Compound; Space group; System; Functional; Calculated lowest direct band-gap energy E_dir [eV]; experiment
Al4P3As; Cm; -; HSE06@PBE; 2.465; -
Ge3SiO8; C2/m; -2.4% [001] uniaxial strain, lateral dimensions fixed; HSE06@PBE; 4.613; -
vacancy-ordered double perovskite Cs2TeCl6; -; (001) in-plane biaxial strain of +1%; HSE06@PBE; 3.667; -
KLiAu2S2; Amm2; (001) in-plane biaxial strain of +1.6%; GW (G₀W₀@PBE); 3.130; -
Zn2SSe; R3m; -; PBE+D3; 1.554; -
HfTiO4; P4/mmm; -; PW91; 1.419; -
CdZnS2; R3m; -0.8% [0001] uniaxial strain; HSE06@PBE; 2.340; -
CdZn5S6; Cm; (100) in-plane biaxial strain of +0.8%; PW91; 1.916; -
HfZrO4; Pmmn; -; mBJ; 5.292; -
LaScAl2O6; Imm2; +4.5% biaxial strain in the (010) plane; PBEsol; 3.523; -
ThIn4C4; I4/m; -; r2SCAN; 0.855; -
ZrWO5; I4mm; -; HSE06@PBE; 3.168; -
Li2TiWO6; P4/mmm; -; HSE03; 1.818; -
pyrochlore Y2Pt2O7; -; -; HSE06; 3.791; -
WSSe; P3m1; -; HSE06@PBE; 1.763; WSSe (alloy, P63/mmc): optical gap = 1.77 eV (1 layer, micro-photoluminescence peak)
SnPtS4; -; sheet; PBE; 1.789; -
Ga8TeSe7; P3m1; +0.5% [11-20] uniaxial strain; HSE06@PBE; 1.161; -
TiSi7C8; P3m1; -; SCAN; 1.744; -
hexagonal WO3; P6/mmm; -; WC; 1.251; WO3 (P21/c): smallest direct gap = 3.5 eV (direct optical gap, photoelectrochemical)
HfSiO4; I-4m2; (001) in-plane biaxial strain of +1.5%; GW (G₀W₀@PBE); 6.335; -
gamma-GaSe; R3m; -; vdW-DF; 0.571; band gap = 2.1 eV (Photoluminescence)
CdTe; -; -; AM05; 0.718; band gap = 1.5 eV (sphalerite, at Γ)
MgTiGeO5; Amm2; (100) in-plane biaxial strain of +3%; HSEsol; 4.146; -
Ni2AsBr; P-4m2; -; HSE06; 1.006; -
Sb2SeTe2; -; two-dimensional (2D) nanosheet; HSE06@PBE; 1.206; -
HfSSe; -; sheet, +0.8% biaxial strain in its plane; PBE; 1.722; -
ScAl3O6; Cm; +3.6% biaxial strain in the (100) plane; r2SCAN; 4.811; -
Hf3ZrS8; P-42m; -; HSE06@PBE; 1.936; -
cubic PbTiO3; -; Pmmm prior to relaxation; HSE06; 2.709; -
InGaSSe; -; sheet; PBEsol; 1.373; -
CdHgBr4; C2/m; with the lattice vectors of CdHgCl4; PBEsol0; 3.702; -
Al2AsSb; P-4m2; (001) in-plane biaxial strain of -2%; HSE06; 1.404; -